Formula  Symmetry  System  measured  Theory  Remark  Volume [Å³ per atom]
SnMg2PCl3  #123  -  -  PET-MAD-S 1.6 (machine-learned potential)  -  22.8
tin monoxide  #31  biaxial ε_∥ = +1.2%, (010) plane  unstrained SnO (P4/nmm): volume = 17.48 Å³/atom (diffraction)  optB86b-vdW  -  18.7
AlFeLa2O6  #12  -  -  MACE-MPA-0 (machine-learned potential)  -  11.9
TaVSe5  I4mm  at 4 GPa  -  CHGNet 0.3.0 (machine-learned potential)  -  32.4
B2 TiCo  -  -  -  r2SCAN+rVV10  -  13.2
AlCuMn6C2  #123  -  -  PBEsol  -  10.7
HgF  F-43m  -  HgF (I4/mmm): volume = 18.25 Å³/atom (diffraction)  rev-vdW-DF2  -  22.2
CsBaSb4  Pm  -1% biaxial strain in the (100) plane  -  revPBE+D3(BJ)  -  37.7
In4Cu3Ni5  #156  -2% axial strain in the [0001] direction  -  SevenNet-0 (machine-learned potential)  -  14.2
indium antimonide  #59  -  InSb (F-43m): volume = 33.85 Å³/atom (diffraction)  PET-OMAD-S (machine-learned potential)  -  26.6
AlIn3Sb4  P-43m  -  -  r2SCAN  -  33.6
Al5Cu3Co  #10  -  -  r2SCAN  doubtful  15.4
MoW3  P2/m  -  -  r2SCAN+rVV10  -  15.7
Nb2SSe3  #187  -  -  GFN1-xTB (tight binding)  -  17.2
FeNiLuO4  #160  biaxial ε_∥ = -2%, (0001) plane  -  PET-OMat-S (machine-learned potential)  -  12.1
W2ZnCdO8  #3  +1.6% axial strain in the [001] direction  -  PBE  -  12.4
GeSi8C3  #8  +1% axial strain in the [001] direction  -  PBE  -  16.4
Pd6GeSi2  P-62m  -  -  MACE-MPA-0 (machine-learned potential)  -  14.8
SnSi3Ge4  #8  Cm atomic arrangement with 33% mixed pairs  -  CHGNet 0.3.0 (machine-learned potential)  -  23.8
1T-chromium disulfide  -  -  -  rev-vdW-DF2  -  16.7
AgLiTa2S6  Cmmm  -  -  PET-MAD-S 1.6 (machine-learned potential)  -  20.3
ScGe2SbTe5  P3m1  -1.5% biaxial strain in the (0001) plane  -  rev-vdW-DF2  -  28.7
SrBPF10  #189  -  -  PET-MAD-S 1.6 (machine-learned potential)  -  13.1
MoP2  C2/m  -  -  LDA  -  14.2